Computed values

Formula, Symmetry, Case, experiment, Theory, Remark, Result
D019 Fe3Ga, -, +1.6% uniaxial strain along [0001], -, DFT (r2SCAN), without LO-TO splitting, top zone-centre optical mode 293 cm⁻¹
tetragonal Pb2 Se1 Te2 Zn1, I-4m2, -, -, hybrid DFT (HSE06), -, E_form -0.4 eV per atom
orthorhombic molybdenum boride (Mo3B4), Immm, -, -, DFT (PBEsol), -, Debye temperature ΘD from the average sound velocity 753.9 K
trigonal cesium tin antimonide (CsSnSb), P3m1, -, -, DFT (LDA), -, calculated lowest direct band-gap energy E_dir 0.379 eV
Na2ThPbSeS3, Pm, -, -, hybrid DFT (HSE06), -, bulk elastic modulus 38 GPa
CdZr2N, R3m, -, -, hybrid DFT (HSE06), doubtful: it includes the strain energy of another functional's geometry, E_form -1.0 eV per atom
Mg2Al5In, C222, -, -, DFT (r2SCAN), -, average volume per atom 18 Å³ per atom
bcc Nb, -, -2% biaxial strain in the (001) plane, -, hybrid DFT (HSE06), -, density of states N(E) averaged over approximately EF ± 0.2 eV 1.229 states/eV per atom; mean magnitude of the group velocity on the Fermi surface 6.773 10⁵ m/s
tetragonal vanadium gallium germanide (V4GaGe), P4/mmm, -1% biaxial strain in the (001) plane, -, DFT (r2SCAN), without LO-TO splitting, top zone-centre optical mode 338 cm⁻¹
monoclinic Ge1 Li2 S4 Th1, P2/m, -, -, PET-MAD-S 1.6 (machine-learned potential), -, average volume per atom 21 Å³ per atom
Heusler TiRu2Sn, -, -, -, optPBE-vdW, -, density of states N(E) averaged over approximately EF ± 0.2 eV 0.182 states/eV per atom; mean magnitude of the group velocity on the Fermi surface 1.841 10⁵ m/s
tetragonal Al3 B1 N2 P2, P-4m2, -, -, BEEF-vdW, -, calculated lowest direct band-gap energy E_dir 0.637 eV
trigonal magnesium zinc antimonide (MgZn2Sb2), P-3m1, -, -, DFT (PBEsol), -, density of states N(E) averaged over approximately EF ± 0.2 eV 0.187 states/eV per atom
hexagonal intermetallic CaBi, P6_3/mmc, +1.6% biaxial strain in the (0001) plane, -, PET-OMat-S (machine-learned potential), -, frequency of the lowest Γ-point optical mode (negative values denote imaginary frequencies) 51.72 cm⁻¹
LaNiCu2, R3m, -, -, PET-OMat-S (machine-learned potential), -, elastic constant C44 16.60 GPa; Poisson's ratio (Hill) 0.352; polycrystalline P-wave velocity 3.909 km s⁻¹; transverse acoustic velocity vT in polycrystalline form 1.866 km s⁻¹; Debye temperature ΘD from the average sound velocity 237.7 K
monoclinic As3 Ba3 In2 P1, C2, at 2 GPa, -, DFT (PBEsol), -, average volume per atom 29 Å³ per atom
monoclinic intermetallic Co4AgRuAl4, P2/m, -, -, DFT (PBEsol), -, average volume per atom 13 Å³ per atom
GaAsO4, I-4, -, -, PBEsol+U, without LO-TO splitting, top zone-centre optical mode 817 cm⁻¹
SbS, P-3m1, -, -, PET-OMat-S+D3(BJ) (machine-learned potential), without LO-TO splitting, top zone-centre optical mode 263 cm⁻¹
tetragonal B1 Cu1 Hg2 S4, I-4, +1.5% uniaxial strain along [100], -, HSE12s, -, calculated electronic band gap 1.3 eV
C-type Lu2Si2O7, -, -, "optical gap 7.15 eV (10 K, exciton peak in synchrotron VUV luminescence excitation)", r2SCAN+rVV10, -, calculated lowest direct band-gap energy E_dir 5.226 eV
hexagonal calcium silver antimonide (CaAgSb), P6_3mc, -, CaAgSb (Pnma): volume 24.75 Å³/atom (diffraction), DFT (r2SCAN), -, average volume per atom 25 Å³ per atom
YPdP, P63/mmc, +3% biaxial strain in the (0001) plane, -, DFT (LDA), "doubtful: the average over energy may be far from the value at the Fermi level itself, and can even change the other way", density of states N(E) averaged over approximately EF ± 0.2 eV 0.367 states/eV per atom
cubic intermetallic PtAg3, Pm-3m, at 4 GPa, -, DFT (LDA), -, average volume per atom 15 Å³ per atom